Computed values

When an atomically thin sheet of In2SSe (#186) (1L nanosheet) is calculated with PBE+D3 (remark: doubtful), the E_vac − E_CBM is 4.59 eV.

When an As2Ga2InP(11-20) slab (#156) (4.1 Å thick layer) is calculated with PBE0, the E_vac − E_CBM is 3.10 eV.

When a sheet of 1T-HfSe2 (P-3m1) (3 layers) is calculated with rVV10, the E_vac − E_CBM is 5.12 eV.

When an atomically thin sheet of AlGaO3 (#160) (1L nanosheet) is calculated with PBE+D3(BJ) (remark: doubtful), the E_vac − E_CBM is 4.40 eV.

We ran PBE+D3(BJ) on an atomically thin sheet of S2Si (#14) (3L) and found that its E_vac − E_CBM is 3.35 eV.

When a (001)-oriented film of PbSe (roughly 9 Å in thickness, outermost Pb sites occupied by Mg) is calculated with DFT (PBEsol), the E_vac − E_CBM is 4.82 eV.

We ran DFT (PBE) on a (010)-oriented film of AlAs3GaIn (thickness ≈ 10 Å, indexed as {100} in the underlying tetragonal cell, Sb substituted for the outermost As) and found that its E_vac − E_CBM is 4.08 eV.

When a MgO2Zn(11-20) slab (#156) (9.8 Å thick layer) is calculated with DFT-LDA, the E_vac − E_CBM is 4.03 eV.

We ran DFT (PBE) on a sheet of InGaS2 (remark: doubtful) and found that its E_vac − E_CBM is 4.36 eV.

When a Bi2CaMg2(0001) slab (#164) (7.6 Å thick layer) is calculated with r2SCAN meta-GGA, the E_vac − E_CBM is 2.76 eV.

We ran PBE0@PBE on a sheet of AsSbSTe2 (R3m) (2 layers) and found that its E_vac − E_CBM is 3.76 eV.

When a GaInN2(010) slab (#26) (11.8 Å thick layer) is calculated with DFT (PBE), the E_vac − E_CBM is 4.61 eV.

When a K2S3(100) slab (#36) (10.7 Å thick layer) is calculated with revPBE, the E_vac − E_CBM is 3.08 eV.

When an O2Si(100) slab (#141) (5.3 Å thick layer) is calculated with DFT (PBEsol), the E_vac − E_CBM is 3.01 eV. In the lab, O2Si (phase not stated) shows an electron affinity of 0.9 eV.

We ran r2SCAN meta-GGA on an As4In5P(100) slab (#119) (4.3 Å thick layer) and found that its E_vac − E_CBM is 3.51 eV.

When a Cu2O(111) slab (#224) (9.8 Å thick layer) is calculated with PBEsol+U, the E_vac − E_CBM is 4.41 eV. Experiment gives Cu2O (cuprite, Pn-3m) an electron affinity of 3.2 eV.

When an atomically thin sheet of As2PSi3 is calculated with DFT (PBEsol), the E_vac − E_CBM is 4.00 eV.

We ran HSE06 hybrid DFT on an atomically thin sheet of GeSb2Te4 (#160) (1L nanosheet) (remark: doubtful) and found that its E_vac − E_CBM is 4.81 eV.

When the (001) surface of HfZrO4 (P21/m) (7.1 Å film) is calculated with revPBE (remark: doubtful: the cells may differ in a second way, such as a distortion that only some of them made, so their differences needn't come from the stated change), the E_vac − E_CBM is 2.27 eV.

When a neutral Bi-on-Sb antisite in a sheet of BiSbTe3 (20-atom cell) is calculated with PBE+D3(BJ), the E_vac − E_CBM is 4.34 eV.

We ran DFT-LDA on an As3Ga4InSb2(010) slab (#8) (4.2 Å thick layer) and found that its E_vac − E_CBM is 3.90 eV.

We ran rev-vdW-DF2 on an atomically thin sheet of Ga2SSe (#12) (1L nanosheet) and found that its E_vac − E_CBM is 4.13 eV.

When a HfO4Ti(010) slab (#11) (5.5 Å thick layer) is calculated with DFT (PBE) (remark: doubtful: the cell's symmetry or starting geometry may have kept it from a lower structure), the E_vac − E_CBM is 3.72 eV.

When a neutral vacant Te site in a sheet of Bi2Se2Te (35-atom simulation cell) is calculated with DFT (PBEsol), the E_vac − E_CBM is 4.80 eV.